Computed values

We ran PET-OMAD-S (machine-learned potential) on Cd4SSe2Te [R3m, no. 160] and found that its atomic volume is 23 Å3/atom.
When Janus SnSSe [P3m1, no. 156] (ε_[11-20] = +1%, uniaxial) is calculated with r²SCAN+D3(BJ), the atomic volume is 25 Å3/atom.
When ZnMoO4 [I41/a, no. 88] is calculated with vdW-DF3-opt2, the atomic volume is 11 Å3/atom. In the lab, ZnMoO4 (P-1) shows a volume of 14.27 Å³/atom (diffraction).
We ran r²SCAN on Cu2CdSiSTe3 [Cm, no. 8] and found that its atomic volume is 26 Å3/atom.
When RbCuS [I4/mmm, no. 139] is calculated with GGA-PBEsol, the atomic volume is 32 Å3/atom.
We ran r²SCAN on ZrAuAl [F-43m, no. 216] and found that its atomic volume is 21 Å3/atom.
We ran DFT-LDA on AgCuZnSiTe4 [I-4] and found that its atomic volume is 27 Å3/atom.
We ran GGA-PBEsol on palmierite-type Ba3P2O8 and found that its atomic volume is 14 Å3/atom. In the lab, it shows a volume of 14.54 Å³/atom (diffraction).
We ran r²SCAN on MgCd2Zn3O6 [P3m1, no. 156] and found that its atomic volume is 13 Å3/atom.
When NaAgHgGeSSe3 [P1, no. 1] ((010)-plane biaxial strain: -1%) is calculated with HSE, the atomic volume is 27 Å3/atom.
When Cd2Zn2S3Te [R3m, no. 160] ((0001)-plane biaxial strain: -2%) is calculated with MACE-MPA-0 (machine-learned potential), the atomic volume is 25 Å3/atom.
When Lu2O2HF [R3m, no. 160] is calculated with r²SCAN, the atomic volume is 12 Å3/atom.
When Nb5W [Cmmm, no. 65] is calculated with PET-OMat-S (machine-learned potential), the atomic volume is 18 Å3/atom.
We ran GGA-PBEsol on RhRuAl2 [Fm-3m] and found that its atomic volume is 13 Å3/atom.
When antiperovskite Mn3ZnN [Pm-3m, no. 221] is calculated with MS2, the atomic volume is 12 Å3/atom. In experiments on it, the volume is 11.88 Å³/atom (diffraction).
When L1₁-ordered PtCu is calculated with AM05, the atomic volume is 13 Å3/atom.
When Cd4MgS4Se [R3m, no. 160] ((11-20)-plane biaxial strain: +0.8%) is calculated with PET-OMAD-S (machine-learned potential), the atomic volume is 25 Å3/atom.
We ran GGA-PBEsol on HgSnSTe [C2/m, no. 12] and found that its atomic volume is 25 Å3/atom.
When CaIrSn3 [I4mm] is calculated with SG4, the atomic volume is 25 Å3/atom.
We ran DFT-LDA on BaO [P63mc] and found that its atomic volume is 23 Å3/atom.
When Ag4Zn2Si2Se3S5 [P1] (+3% uniaxial strain along [100]) is calculated with GGA-PBEsol, the atomic volume is 22 Å3/atom.
We ran DFT-LDA on B2 CoAl and found that its atomic volume is 11 Å3/atom.
When La3Y3Bi3Te2Se [Cm, no. 8] is calculated with PET-MAD-S 1.6 (machine-learned potential), the atomic volume is 32 Å3/atom.
We ran GGA-PBEsol on YSc2In2N5 [Cm, no. 8] and found that its atomic volume is 12 Å3/atom.